Simulation summary

GeSiN2O (Cm)
functional: PET-OMAD-S (machine-learned potential)
volume per atom: 12.9 Å3/atom

ordered Ta0.5Nb0.5WSi4 (#2)
functional: DFT-LDA
volume per atom: 13.7 Å3/atom

VMoC (I-4m2)
functional: PET-OMAD-S (machine-learned potential)
volume per atom: 11.6 Å3/atom

AgCuI2 (#115)
functional: GFN1-xTB (tight binding)
volume per atom: 32.7 Å3/atom

ordered Al0.5Ga0.5H3 (#74)
functional: r2SCAN meta-GGA
volume per atom: 11.9 Å3/atom

hcp Zn (#194)
functional: DFT (PBEsol)
volume per atom: 14.0 Å3/atom
lab value: volume 15.21 Å³/atom (diffraction)

ordered K0.5Na0.5Ta0.5Nb0.5O3 (#47)
functional: AM05
volume per atom: 12.6 Å3/atom

cubic perovskite CaRbCl3
functional: DFT-LDA
volume per atom: 28.5 Å3/atom

ordered Ba0.75Ca0.25FCl (#107)
functional: DFT (PBE)
volume per atom: 22.8 Å3/atom

HfS2 (#12)
functional: PET-MAD-S 1.6+D3(BJ) (machine-learned potential)
volume per atom: 22.4 Å3/atom

Al2CO (#187)
functional: SevenNet-0 (machine-learned potential)
volume per atom: 10.7 Å3/atom

Nb2Br3Cl5 (P1)
functional: r2SCAN+D3(BJ)-ATM
volume per atom: 26.6 Å3/atom

CuAu-ordered InGaP2 (P-4m2)
functional: AM05
volume per atom: 23.1 Å3/atom

ordered Hf0.75Ti0.25N (#8)
functional: DFT (PBE)
volume per atom: 11.3 Å3/atom

ordered Hf0.5Ti0.5H (#6)
functional: SevenNet-l3i5 (machine-learned potential)
volume per atom: 11.4 Å3/atom

AlSb
functional: DFT (PBE)
volume per atom: 30.1 Å3/atom
lab value: volume 28.86 Å³/atom (diffraction)

Sn2SiGe3 (#156)
functional: DFT (PBE)
volume per atom: 27.2 Å3/atom

FeMn (Pm-3m)
functional: SevenNet-0 (machine-learned potential)
volume per atom: 11.2 Å3/atom

NaCrF4 (P2/m)
functional: MACE-MPA-0+D3(BJ) (machine-learned potential)
volume per atom: 13.3 Å3/atom
lab value: NaCrF4 (P21/c): volume 12.66 Å³/atom (diffraction)

Nb3As3IBr2 (#8)
functional: MACE-MPA-0 (machine-learned potential)
volume per atom: 27.2 Å3/atom

CoFeMn (#156)
functional: MEAM (force field)
volume per atom: 11.7 Å3/atom

MgB2 (Cmmm)
functional: PET-MAD-S 1.6 (machine-learned potential)
volume per atom: 9.4 Å3/atom
lab value: MgB2 (P6/mmm): volume 9.68 Å³/atom (diffraction)

hexagonal CrSi2
functional: DFT (PBE)
volume per atom: 11.9 Å3/atom
lab value: volume 12.02 Å³/atom (diffraction)

rhombohedral GeSe (R3m)
functional: rev-vdW-DF2
volume per atom: 23.1 Å3/atom
lab value: GeSe (Pnma): volume 22.91 Å³/atom (diffraction)

ordered HgTe0.5Se0.5 (#115)
functional: SevenNet-l3i5 (machine-learned potential)
volume per atom: 33.9 Å3/atom

zircon-type VDyO4
functional: DFT (PBEsol)
volume per atom: 13.2 Å3/atom
lab value: volume 13.42 Å³/atom (diffraction)

PdPTe (#8)
functional: DFT-LDA
volume per atom: 19.2 Å3/atom

beta-SiC
functional: PET-OMat-S (machine-learned potential)
volume per atom: 10.5 Å3/atom
lab value: volume 10.35 Å³/atom (diffraction)

Bi4Se4I3Br (Pm)
functional: MS2
volume per atom: 33.2 Å3/atom

FeNi2C (Cc)
functional: PET-OMat-S (machine-learned potential)
volume per atom: 9.9 Å3/atom

w-BN (#186)
functional: non-SCC DFTB+LJ (tight binding)
volume per atom: 6.6 Å3/atom
lab value: BN (F-43m): volume 5.91 Å³/atom (diffraction)

YSc2InN4 (I-4m2)
functional: PET-OMat-S (machine-learned potential)
volume per atom: 12.8 Å3/atom